Calculated properties

Compound & Symmetry & Method & Remark & Formation enthalpy [eV/atom] & observed \\
\hline
Ni$_5$Au$_7$AgSn$_3$ & Amm2 & r2SCAN+rVV10 & doubtful: it includes the strain energy of another functional's geometry & 0.1 & - \\
Li3Fe2NiO6 & C2/m & PBE+U & - & -1.8 & - \\
Sn$_5$Si$_7$ & P3m1 & PBE+D2 & doubtful: it includes the strain energy of another functional's geometry & 0.1 & - \\
Sc2Ge2Se5 & P-3m1 & rev-vdW-DF2 & - & -1.0 & - \\
RhCo$_7$ & C2/m & PBEsol & - & 0.1 & - \\
MgCdZnO3 & P3m1 & PBE & - & -1.6 & - \\
InGa3Tl2P6 & P-4m2 & PBE & doubtful: it includes the strain energy of another functional's geometry & -0.2 & - \\
Lu$_2$ScIn$_9$ & P-3m1 & PBE & - & -0.3 & - \\
KO$_4$I & I4$_1$/a & MACE-MPA-0 (machine-learned potential) & - & -0.9 & formation enthalpy -467.23 kJ/mol (298 K) \\
AuMnS$_2$ & R-3m & PW91 & doubtful: it includes the strain energy of another functional's geometry & -0.4 & - \\
Ag$_6$InSn & P4/mmm & PBE & - & 0.0 & - \\
EuAg$_3$Au$_2$ & Cmmm & SevenNet-0 (machine-learned potential) & - & -0.3 & - \\
Ga6P2AsSb3 & P3m1 & PBEsol & - & -0.2 & - \\
D023 ZrAl$_3$ & I4/mmm & PET-OMat-S (machine-learned potential) & - & -0.5 & formation enthalpy -196 kJ/mol (Knudsen effusion) \\
Ba3Zr2HfO9 & P-3m1 & PW91 & doubtful: it includes the strain energy of another functional's geometry & -3.6 & - \\
cubic Sr2NdIn & Fm-3m & PBE & - & 0.0 & - \\